First-principles data

Compound & Symmetry & Case & experimental value & Functional & Theoretical VBM–CBM gap [eV] \\
\hline
ScSCl & Pmmn, orthorhombic & - & - & GW (G0W0 from r2SCAN) & 3.9 \\
L12 Pd$_3$Mn(111) surface & Pm$\bar{3}$m, cubic & 8.9 Å film & - & HSE06 & 0.0 \\
HfH$_2$Se$_2$(010) surface & C2/m, monoclinic & 11.4 Å film & - & PBEsol & 0.8 \\
GaInSe$_2$ & P3m1, trigonal & atomically thin sheet, 1 layer & - & HSE06@PBE & 2.3 \\
AgPS & Pnma & (100) surface, 5.9 Å film & - & HSE06 & 0.6 \\
PuRb$_2$Cl$_6$ & P$\bar{3}$m1, trigonal & - & - & PBEsol & 0.3 \\
Ga$_4$InIr$_5$(110) surface & P4/mmm, tetragonal & 4.2 Å film & - & HSE06 & 0.0 \\
InCu$_3$(100) surface & I4/mmm, tetragonal & 9.5 Å film & - & PBEsol & 0.0 \\
SnCuZr(11$\bar{2}$0) surface & P$\bar{6}$m2, hexagonal & 8.8 Å film & - & HSE06 & 0.0 \\
SbH4I & P4/nmm & - & - & r2SCAN+D3(BJ) & 3.5 \\
AgCuNiSn & R-3m & (10-10) surface, 3.8 Å film & - & HISS & 0.0 \\
AlMn(100) surface & Pmma, orthorhombic & 8.5 Å film & - & PBEsol+SOC & 0.0 \\
ScLa$_5$As$_2$S & Cm, monoclinic & - & - & AM05 & 0.0 \\
Pt$_3$Fe & P6$_3$/mmc, hexagonal & - & - & PBEsol & 0.0 \\
Pt$_3$V$_2$(110) surface & I4/mmm, tetragonal & 7.6 Å film & - & PBEsol & 0.0 \\
FeLa$_3$C$_3$(001) surface & Cmcm, orthorhombic & 10.9 Å film & - & r²SCAN & 0.0 \\
ZrHf$_4$BN$_4$ & I4/m, tetragonal & - & - & SCAN+rVV10 & 0.0 \\
LiCrSe2 & R-3m & (11-20) surface, 3.7 Å film & - & HSE06 & 0.0 \\
In$_2$PdSc(110) surface & C2/m, monoclinic & 11.2 Å film & - & r²SCAN & 0.0 \\
SrNiSi & P213 & - & - & HSE06 & 0.0 \\
V2PtSi2 & P4/mbm & (100) surface, 6.2 Å film & - & HSE06 & 0.0 \\
GaIn$_3$Sc$_2$N$_6$ & C2/m, monoclinic & - & - & HISS+SOC & 2.1 \\
BiTlLiCs(11$\bar{2}$0) surface & R3m, rhombohedral & 9.8 Å film & - & HSE12 & 1.0 \\
V$_3$N$_2$(0001) surface & R$\bar{3}$c, rhombohedral & 7.1 Å film & - & HSE06 & 0.0 \\
Ge$_4$SSe$_3$ & P2$_1$/m, monoclinic & - & GeS0.25Se0.75 (alloy, Pnma): band gap = 1.27 eV (nanostructure, diffuse reflectance) & r2SCAN+rVV10 & 1.1 \\
BiCuBaSe$_3$(010) surface & P2$_1$/m, monoclinic & 6.2 Å film & - & AM05 & 1.0 \\
InAl4As2Sb3 & Cm & (010) surface, 8.5 Å film & - & HSE12 & 1.7 \\
Sc2HfCu & P4/mmm & (110) surface, 8.9 Å film & - & PBEsol & 0.0 \\
AgS2 & Fmmm & sheet, 1 layer & - & HSE06+D3(BJ) & 0.9 \\
Ca$_3$S$_5$O & Imm2, orthorhombic & - & - & HISS & 2.6 \\
LaCuS2 & Pnma & (100) surface, 7.2 Å film & - & vdW-DF-C09 & 1.9 \\
Y2Cu2Ga & C2/c & (010) surface, 8.1 Å film & - & PBEsol & 0.0 \\